Calculations on H2NiO2 in P-3m1 (-0.75% biaxial strain in the (0001) plane) with r2SCAN+rVV10 yield a lowest zone-center optical phonon frequency (negative if imaginary) of 335.9 cm-1.
Calculations on In₂GaAlAs₄ in No. 25 (+1.2% [100]/[001] shear strain) with PBE yield a strain energy of 0.467 meV per atom and a shear stress τ of 0.475 GPa.
Calculations on Pb₂BiTaO₆ in No. 123 with PBE yield an average volume per atom of 15.7 Å³ per atom.
Calculations on CdAgCu in No. 74 with PBEsol yield an average volume per atom of 16.4 Å³ per atom.
With MACE-MPA-0+D3(BJ) (machine-learned potential), we obtain for Ga5AlAs6 in Cm a Hill shear modulus of 36.70 GPa and an aggregate Young's modulus Y (VRH) of 94.92 GPa.
With PBEsol, we obtain for STO in No. 38 (keeping the BaTiO₃ lattice) a calculated smallest direct gap of 2.838 eV. In the lab, unstrained SrTiO3 (perovskite, Pm-3m) shows a smallest direct gap of 3.75 eV (ellipsometry).
Calculations on body-centered cubic tungsten with PBE yield an average volume per atom of 16.0 Å³ per atom. In the lab, W (Im-3m) shows a volume of 15.85 Å³/atom (diffraction).
With PBEsol, we obtain for potassium arsenite in No. 166 a lowest zone-center optical phonon frequency (negative if imaginary) of -221.4 cm-1.